When cubic AgCl6Cs2In is calculated with DFT-HSE06, the theoretical minimum direct energy gap is 2.578 eV.
We ran MACE-MPA-0 (machine-learned potential) on Hg5Se2Te4Zn [No. 156] and found that its V/N is 33.8 Å³ per atom.
We ran SevenNet-l3i5+D3(BJ) (machine-learned potential) on CdN6 [No. 5] (uniaxially strained by -1.2% along [100]) and found that its energy relative to the unstrained structure is 0.234 meV per atom and its uniaxial tensile stress (negative in compression) is -0.450 GPa.
We ran DFT-HSE06 on O8Pd3 [No. 148] (in the unit cell of Ni3O8) and found that its theoretical E_gap is 0.00 eV.
When AgNCO [P21/m] (+2% biaxial strain in the (001) plane, other dimensions held) is calculated with rVV10, the theoretical minimum direct energy gap is 2.986 eV.
When BGaP2 [No. 8] is calculated with PBEsol+D3, the hole effective mass (harmonic mean over directions) is 0.336 m_0 and the alloy formation enthalpy from the P63mc parent compounds GaP and BP is 122.0 meV per atom.
When O8Ti3W [No. 71] is calculated with BLYP (remark: doubtful: it includes the strain energy of another functional's geometry), the E_f is -2.88 eV/atom.
We ran DFT-PBEsol on BGa4Sb5 [No. 160] and found that its electronic density of states near the Fermi level (within about 0.2 eV) is 0.040 states/eV per atom, its G_H is 34.09 GPa, its aggregate Young's modulus Y (VRH) is 85.43 GPa, its single-crystal elastic constant C11 is 104.0 GPa, its single-crystal elastic constant C12 is 35.33 GPa and its single-crystal elastic constant C13 is 29.18 GPa.
When C16 NiZr2 is calculated with PET-OMat-S (machine-learned potential), the maximum zone-centre vibrational frequency of the computational cell is 205.8 1/cm.
We ran HISS on ordered Al0.5In0.5O [No. 107] and found that its maximum zone-centre vibrational frequency of the computational cell is 732.7 1/cm and its alloy formation enthalpy from the I4/mmm parent compounds InO and AlO is -23.47 meV per atom.
We ran DFT-r2SCAN on Ag2Ti [No. 129] and found that its E_f is -0.03 eV/atom.
We ran PET-OMat-S (machine-learned potential) on GaInO4Zn [No. 160] and found that its mean κ_lat (T = 300 K) is 15.79 W m⁻¹ K⁻¹, its 300 K lattice thermal conductivity (LTC) transverse to the c axis is 18.79 W m⁻¹ K⁻¹, its lattice thermal conductivity parallel to c (300 K) is 9.811 W m⁻¹ K⁻¹ and its average κ_L at 300 K (isotopically pure) is 16.14 W m⁻¹ K⁻¹.
We ran DFT-r2SCAN on B2Co2Sc [No. 70] and found that its E_f is -0.45 eV/atom.
We ran DFT-PBEsol on hcp Ru [P63/mmc] (+2% uniaxial strain along [1-100]) and found that its electronic density of states near the Fermi level (within about 0.2 eV) is 0.794 states/eV per atom, its mean Fermi velocity ⟨v_F⟩ is 6.545 10⁵ m/s, its energy relative to the unstrained structure is 8.642 meV per atom and its uniaxial tensile stress (negative in compression) is 10.17 GPa.
We ran WC on Al3NbNiW [No. 160] and found that its theoretical E_gap is 0.00 eV.
When AsIn4NP2 [No. 160] (under 6 GPa) is calculated with DFT-PBEsol, the frequency of the lowest Γ-point optical mode (negative values denote imaginary frequencies) is 27.46 1/cm.
We ran DFT-r2SCAN on ordered In0.25Al0.75P0.5Sb0.25As0.25 [No. 38] (under 6 GPa) and found that its largest In–ligand distance in the first coordination shell is 2.646 Å and its ΔV/V is -7.121 %.
When HfO2Sc [No. 194] is calculated with OFR2, the V/N is 11.2 Å³ per atom.
When AgLaO [No. 129] is calculated with WC, the frequency of the lowest Γ-point optical mode (negative values denote imaginary frequencies) is 46.80 1/cm.
When InN8Sc6Y [No. 65] is calculated with DFT-PBEsol (remark: without LO-TO splitting), the top zone-centre optical mode is 650 1/cm.
When MoSe2Te6V3 [No. 156] is calculated with SCAN (remark: doubtful: it includes the strain energy of another functional's geometry), the E_f is -0.43 eV/atom.
When cubic CZr (+3% biaxial strain in (110), no Poisson relaxation) is calculated with MS-PBEl, the electronic density of states near the Fermi level (within about 0.2 eV) is 0.145 states/eV per atom, the energy relative to the unstrained structure is 37.54 meV per atom and the mean in-plane normal stress in the tension-positive convention is 14.58 GPa.
When β-V2O5 [P21/m] (+2.4% uniaxial strain along [100]) is calculated with r²SCAN+D3(BJ), the cell length a is 6.418 Å, the lattice constant b is 3.518 Å, the c-axis length is 7.059 Å, the theoretical density is 3.791 g/cm3, the mean distance to the closest neighbouring atom is 1.688 Å and the largest O–ligand distance in the first coordination shell is 1.868 Å. As measured, V2O5 (P21/m) has a = 7.102, b = 3.567, c = 6.274 Å (powder X-ray diffraction, on the paper's own axes). As measured, unstrained V2O5 (Pmmn) has a density of 3.4 g/cm³ (given as relative density).
We ran DFT (LDA) on CoNiRh2 [No. 119] (remark: doubtful: it includes the strain energy of another functional's geometry) and found that its E_f is 0.11 eV/atom.
When Ba2MnO6Te [No. 225] (+1.5% (001) biaxial strain) is calculated with MACE-MPA-0 (machine-learned potential) (remark: not the ground state), the V/N is 14.8 Å³ per atom. When unstrained Ba2MnO6Te (Fm-3m) is measured, the volume is 13.84 Å³/atom (100 K, diffraction).
When Ca2O4Sn [No. 55] (under 9 GPa) is calculated with DFT-HSE06, the theoretical minimum direct energy gap is 4.946 eV. Experimentally, Ca2O4Sn (Pbam) at ambient pressure has a band gap of 5.05 eV.
We ran DFT-HSE06 on ordered Ta2Mo0.5W2.5 [No. 123] and found that its bulk modulus K is 273 GPa.
We ran PBEsol+D3 on AlAuS2 [No. 15] (+1.5% biaxial strain in (001), no Poisson relaxation) and found that its theoretical E_gap is 0.66 eV.
When Cl6CsMoNa [No. 149] (+1.2% (0001) biaxial strain) is calculated with DFT-PBEsol, the electronic density of states near the Fermi level (within about 0.2 eV) is 0.824 states/eV per atom, the spin polarization near the Fermi level is 100 %, the maximum site-projected spin moment is 1.428 μB, the energy relative to the unstrained structure is 0.566 meV per atom and the mean in-plane normal stress in the tension-positive convention is 0.206 GPa.
When ordered In0.2Al0.8P [No. 82] is calculated with DFT (LDA) (remark: doubtful), the conduction-band effective mass is 0.32 m_0.
When Cl6CsInZn [No. 149] is calculated with DFT-HSE06, the theoretical E_gap is 5.16 eV.
When GeO3Zn ilmenite (-1.5% (11-20) biaxial strain) is calculated with RS-DDH, the theoretical minimum direct energy gap is 5.443 eV.